Calculated properties

Formula; Symmetry; Case; Theory; Remark; Result; measured
ScNbGe; P4/nmm, tetragonal; gap: HSE06, wavelength: 365, period: 100, width: 30, height: 150; PBEsol, with independent particles; -; "film n at 365 nm 2.22; Im(ñ) of the film at 365 nm 2.86"; -
(011̄2)-oriented PbNiF₆ surface; R3̄, rhombohedral; -; DFT-r2SCAN; -; surface energy γ 0.47 J/m2; -
SrMg₂N₂; P3̄m1, trigonal; -; evGW0; -; computed energy gap 3.48 eV; -
PtSn4; Ccce; -; Ziman's formula (on r2SCAN's electron-phonon coupling, with PBEsol's spin-orbit correction); -; relative increase in electron-phonon resistivity with temperature at 300 K in r²SCAN (spin-orbit correction included, if any) 0.345 % per K; -
Ti₃Rh₂In₃; P6̄2m, hexagonal; -; DFT-r2SCAN; -; B_0 136 GPa; -
(112̄0)-oriented ZnAlSbTe surface; P3m1, trigonal; -; DFT-r2SCAN; -; surface energy γ 0.49 J/m2; -
Sc₄S₃; Cmmm, orthorhombic; -; DFT-r2SCAN; -; "r2SCAN plasma frequency 2.92 eV; line resistivity at 8 nm linewidth and 300 K (square cross-section, r2SCAN) 57.1 micro-ohm cm; phonon-limited resistivity at 77 K from the Ziman formula (r2SCAN) 5.72 micro-ohm cm; Drude relaxation time at 300 K (r2SCAN) 12.2 fs; r2SCAN phonon-limited TCR at 300 K 0.382 % per K; ρ_max/ρ_min over crystal directions in r2SCAN 1.86"; -
Ca₃Ti₂O₇; I4/mmm, tetragonal; -; a fit to the RPA's screening (on r2SCAN's bands); -; range-separation parameter 1.42 Å⁻¹; -
(201)-oriented Y₂Bi₂O surface; C2/m, monoclinic; -; r2SCAN+rVV10; -; surface energy γ 0.75 J/m2; -
BaTa₂O₃(PO₄)₂; R3̄c, rhombohedral; temperature: 300; DFT-HSE06; -; κ_L,c (300 K, BTE, HSE06) 0.91 W/m·K; -
V3GeN; Cmcm; -; DFT-r2SCAN; -; mean atomic volume 11.7 Å³/atom; -
Bi₂Ge₂O₇; C2/m, monoclinic; -; a calculation of effective masses (r2SCAN on HSE06's structure, without spin-orbit coupling); -; "electron density-of-states effective mass 0.61 m₀; density of states effective mass of holes m_dh 2.32 m₀; average hole effective mass 1.29 m₀; minimum interband spacing to the next-higher band over near-edge electron states 1.86 eV; electron effective mass in the lightest direction 0.46 m₀; m*_e along the heaviest axis 1.00 m₀"; -
stannite Cu2CdSiTe4; I-42m; -; DFT-HSE06; -; maximum directional lattice thermal conductivity κ_lat at T = 300 K (BTE with HSE06 force constants) 4.97 W/m·K; -
LiSc₅Cd₆; Immm, orthorhombic; -; DFT-r2SCAN; -; B_0 64 GPa; -
Ta5W3; P4/mmm; -; DFT-r2SCAN; -; "imaginary part of the interband dielectric function averaged over 800–2500 nm 27.9; average 700–1350 nm optical absorption per particle volume for a small spherical nanoparticle in water 5.8 μm² per μm³; average 400–700 nm optical absorption per particle volume for a small spherical nanoparticle in water 12.8 μm² per μm³"; -
MgPd2Si; Pnma; -; r2SCAN+rVV10; -; "unscreened plasma frequency along a 4.08 eV; plasma frequency ω_p along b 4.09 eV; c-axis plasma frequency 4.30 eV; largest principal plasma frequency 4.30 eV"; -
BaGeTeO₆; P312, trigonal; -; Meep, on r2SCAN+U with the gap of HSE06; -; "polarization extinction ratio (PER) of the wire grid at 193 nm 11.9 dB; pass-axis transmittance of the wire grid at 193 nm 51 %"; -
antifluorite Ca₂Ge; -; -; r2SCAN+rVV10; -; "ρ_calc 2.79 g/cc; E_hull (compound itself excluded from the hull) 10 meV atom⁻¹; cohesive energy per atom 3.56 eV atom⁻¹"; -
InAl2P3; Cmc21; -; DFT-r2SCAN; -; "ρ_calc 3.28 g/cc; E_hull (compound itself excluded from the hull) 3 meV atom⁻¹; cohesive energy per atom 3.91 eV atom⁻¹"; -
Mn₃WO₆; R3̄, rhombohedral; -; r2SCAN+U; -; mean atomic volume 11.9 Å³/atom; volume = 11.96 Å³/atom (diffraction)
Fe₃₈O₃₉; P1̄, triclinic; -; r2SCAN+U; -; "maximum local magnetic moment 3.91 μB; magnetisation μ_0M 0.00 T; ferromagnetic stabilization energy relative to the lowest competing magnetic order -35 meV per magnetic atom"; -
Sr₃La₄O₉; Cc, monoclinic; -; DFT-r2SCAN; -; LTC in the direction of easiest heat flow at 300 K from the phonon Boltzmann equation at the r2SCAN level 2.45 W/m·K; -
Ca₂Sc₂Pb₂O; I4/mmm, tetragonal; -; Boltzmann equation in the hybrid HSE06; "without scattering by electrons; metallic, and in good metals electrons carry most of the heat; the lattice part leaves out scattering by electrons, so may be too high"; "κ_L anisotropy (max/min) at 300 K from the HSE06 phonon BTE 2.68; HSE06 Boltzmann-transport lattice thermal conductivity κ_l along the poorest-conducting direction at 300 K 1.88 W/m·K; orientationally averaged κ_ph at T = 300 K from the BTE with HSE06 force constants 3.97 W/m·K"; -
Hf4GaN2; Cmcm; gap: HSE06; Meep, on r2SCAN; -; "mask ΔBF between two pitches 5.5 nm; contrast for dense lines and spaces on the mask 97.5 %"; -